When wurtzite AlN with 8.33% Zn and 8.33% Si on the cation sublattice ((0001) thin film under +1% biaxial strain, one quasirandom Al40Zn4Si4N48 supercell) is calculated with PBEsol (remark: not checked against measurements), the lattice constant a is 3.140 Å and the lattice constant c is 4.966 Å.
We ran LDA on B3-type GaN:Hf with cation-site occupancies of 6.25% Hf and 2.08% compensating vacancies (stress-free, Ga44Hf3N48 SQS supercell, one configuration) (remark: not checked against measurements) and found that its lattice constant a is 4.485 Å.
We ran r²SCAN on Na2In [C2221] (axes a < c < b) and found that its lattice constant a is 8.793 Å, its lattice constant b is 13.729 Å and its lattice constant c is 11.633 Å.
When polar orthorhombic (Pca21) ZrO2 with Al on 6.25% of the cation sites and Ta on 6.25% of the cation sites (stress-free, one quasi-random Zr28Al2Ta2O64 cell) is calculated with HSE06 (remark: not checked against measurements), the lattice constant a is 5.281 Å, the lattice constant b is 5.015 Å and the lattice constant c is 5.056 Å.
We ran r2SCAN+rVV10 on zinc blende AlN with Mg on 25% of the cation sites and Ti on 25% of the cation sites (stress-free, one quasi-random Al24Mg12Ti12N48 cell) (remark: not checked against measurements) and found that its lattice constant a is 4.500 Å.
When polar orthorhombic (Pca21) ZrO2 with Al on 12.5% of the cation sites and F on 6.25% of the anion sites (stress-free, one quasi-random Zr28Al4O60F4 cell) is calculated with r2SCAN+rVV10 (remark: not checked against measurements; the polar phase is strongly distorted; a more distorted form of the stress-free polar phase is lower), the lattice constant a is 5.317 Å, the lattice constant b is 5.006 Å and the lattice constant c is 5.072 Å.
We ran LDA on Pca2_1 Hf0.5Zr0.5O2:Y with 6.25% Y on the cation sublattice and 1.56% compensating plus 1.56% uncompensated V_O on the O sublattice (stress-free, Hf15Zr15Y2O62 SQS supercell, one configuration) (remark: not checked against measurements) and found that its lattice constant a is 5.209 Å, its lattice constant b is 5.012 Å and its lattice constant c is 5.033 Å.
When B3-type AlN:Si with cation-site occupancies of 6.25% Si and 2.08% compensating vacancies (stress-free, Al44Si3N48 SQS supercell, one configuration) is calculated with r2SCAN+rVV10 (remark: not checked against measurements), the lattice constant a is 4.354 Å.
When Ga0.75Sc0.25N (wurtzite), Lu content 16.7% of cation sites (stress-free, Ga28Sc12Lu8N48 SQS supercell, one configuration) is calculated with r2SCAN+rVV10 (remark: not checked against measurements), the lattice constant a is 3.370 Å and the lattice constant c is 5.184 Å.
We ran PBEsol on LiMg2Ga [Fm-3m] and found that its lattice constant a is 6.611 Å. As measured, LiMg2Ga (Fm-3m) has a = 6.569 Å (diffraction).
We ran r²SCAN on wurtzite AlN with 8.33% Ga and 8.33% Gd on the cation sublattice (stress-free, Al40Ga4Gd4N48 SQS supercell, one configuration) (remark: not checked against measurements) and found that its lattice constant a is 3.175 Å and its lattice constant c is 5.074 Å.
When polar orthorhombic (Pca21) ZrO2 with Y on 6.25% of the cation sites and compensating vacancies on 1.56% of the O sites ((001) film at 0% biaxial strain, one quasi-random Zr30Y2O63 cell) is calculated with r²SCAN (remark: not checked against measurements), the lattice constant a is 5.296 Å, the lattice constant b is 5.088 Å and the lattice constant c is 5.126 Å.
We ran r2SCAN+rVV10 on wurtzite AlN in which Ca replaces 6.25% of the cations and 2.08% of the N sites are left vacant for charge compensation (stress-free, Al45Ca3N47 SQS supercell, one configuration) (remark: not checked against measurements) and found that its lattice constant a is 3.148 Å and its lattice constant c is 4.995 Å.
When germanium-doped, cation-deficient Al0.75Sc0.25N, hexagonal BN-like polymorph with planarity enforced, 6.25% dopant and 2.08% compensating vacancies on cation sites (stress-free, Al32Sc12Ge3N48 SQS supercell, one configuration) is calculated with r2SCAN+rVV10 (remark: not checked against measurements), the lattice constant a is 3.394 Å and the lattice constant c is 4.276 Å.
When AlN (wurtzite), In content 8.33% of cation sites ((0001) thin film under +1% biaxial strain, one quasirandom Al44In4N48 supercell) is calculated with LDA (remark: not checked against measurements), the lattice constant a is 3.152 Å and the lattice constant c is 4.977 Å.
We ran PBEsol on Al0.67Sc0.33N in the zinc blende structure with beryllium occupying 2.08% of the cation sites and oxygen 2.08% of the anion sites (stress-free, Al31Sc16BeN47O SQS supercell, one configuration) (remark: not checked against measurements) and found that its lattice constant a is 4.527 Å.
We ran r2SCAN+rVV10 on wurtzite GaN with Lu on 33.3% of the cation sites (stress-free, one quasi-random Ga32Lu16N48 cell) (remark: not checked against measurements) and found that its lattice constant a is 3.358 Å and its lattice constant c is 5.262 Å.
When defective SrTiO3 (perovskite, 4 f.u. cell, 1 Sr vacancy + 1 O vacancy) (lowest-energy configuration found, zero stress, space group P1, pseudocubic axes with a ≤ b ≤ c) is calculated with PBEsol (remark: not checked against measurements), the lattice constant a is 3.794 Å, the lattice constant b is 3.936 Å, the lattice constant c is 3.953 Å, the volume per formula unit is 59.03 Å³, the mean bond angle at the anions that join octahedra is 159.6 degrees and the largest deviation of a cell angle from 90° is 0.3 degrees.
When wurtzite GaN with Zn on 25% of the cation sites and Si on 25% of the cation sites (stress-free, one quasi-random Ga24Zn12Si12N48 cell) is calculated with HSE06 (remark: not checked against measurements), the lattice constant a is 3.142 Å and the lattice constant c is 5.102 Å.
When Ge-substituted GaN in the rocksalt structure (cation-site occupancy: 6.25% Ge, 2.08% compensating vacancies) (stress-free, Ga44Ge3N48 SQS supercell, one configuration) is calculated with PBEsol (remark: not checked against measurements), the lattice constant a is 4.218 Å.
We ran r²SCAN on wurtzite Al0.83Sc0.17N with Gd on 12.5% of the cation sites (stress-free, one quasi-random Al34Sc8Gd6N48 cell) (remark: not checked against measurements) and found that its lattice constant a is 3.285 Å and its lattice constant c is 5.085 Å.
We ran LDA on polar orthorhombic (Pca21) HfO2 with Al on 12.5% of the cation sites and compensating vacancies on 3.12% of the O sites ((001) film at +2% biaxial strain, one quasi-random Hf28Al4O62 cell) (remark: not checked against measurements; a more distorted form of the stress-free polar phase is lower) and found that its lattice constant a is 5.286 Å, its lattice constant b is 5.035 Å and its lattice constant c is 4.921 Å.
When B2 ZrOs is calculated with r²SCAN, the lattice constant a is 3.273 Å. Measurements on ZrOs (Pm-3m) find a = 3.263 Å (diffraction).
When Nb4V2Si5 [Ibam] (with b the longest axis and c the shortest) is calculated with r²SCAN, the lattice constant a is 7.861 Å, the lattice constant b is 16.396 Å and the lattice constant c is 4.984 Å.